{"formula": "NiGaGe", "sg": "F-43m", "xc": "the RPA on formation and cohesion (on r2SCAN's orbitals)", "random-phase-approximation (RPA) formation energy [eV per atom]": -0.25, "atomisation energy per atom within the random phase approximation (RPA) [eV per atom]": 3.87}
{"formula": "Ag3CuAl4Ge4S16", "sg": "P-4", "xc": "HSE06 hybrid DFT", "theoretical band gap [eV]": 3.3}
{"formula": "cubic Zr5Cu16Zn3", "sg": "#215", "xc": "r2SCAN meta-GGA", "mean formation energy of a set of vacancies [eV]": 0.93}
{"formula": "zinc orthosilicate-III", "xc": "r2SCAN meta-GGA", "cell volume per atom [Å³/atom]": 12, "measured": "Zn2SiO4 (R-3): volume 12.42 Å³/atom (diffraction)"}
{"formula": "ZrCo4B4", "sg": "P42/n", "xc": "r2SCAN meta-GGA", "crystallographic density D_x [g/cm³]": 7.41, "energy relative to competing phases [meV per atom]": 31, "cohesive energy per atom [eV per atom]": 5.94, "electronic density of states at the Fermi level N(E_F) [per eV per atom]": 0.22}
{"formula": "Cs2Ba4CuZn4Ge5Si24", "sg": "I-4", "case": "(112) surface", "xc": "r2SCAN meta-GGA", "E_surf [J m-2]": 0.9}
{"formula": "BeAl4As4Te", "sg": "Imm2", "xc": "r2SCAN meta-GGA", "magnetization M [μ_B/atom]": 0.0}
{"formula": "rhombohedral Sr3V2O8 (strontium orthovanadate)", "sg": "#166", "xc": "r2SCAN meta-GGA", "ΔH_f [eV per atom]": -3.1}
{"formula": "triclinic KBa7Bi2SbTe3", "sg": "#1", "xc": "HSE06 hybrid DFT", "theoretical band gap [eV]": 1.7}
{"formula": "monoclinic Rb2HgSe2", "sg": "#12", "xc": "r2SCAN+rVV10", "theoretical minimum direct band gap [eV]": 2.14}
{"formula": "triclinic PbCu16In8B7Se31Cl", "sg": "#1", "xc": "r2SCANh", "ΔH_f [eV per atom]": -0.4}
{"formula": "monoclinic VO(AsO4) (vanadyl arsenate)", "sg": "#14", "case": "(010)-oriented surface", "xc": "r2SCAN+rVV10", "VBM depth below vacuum [eV]": 7.9}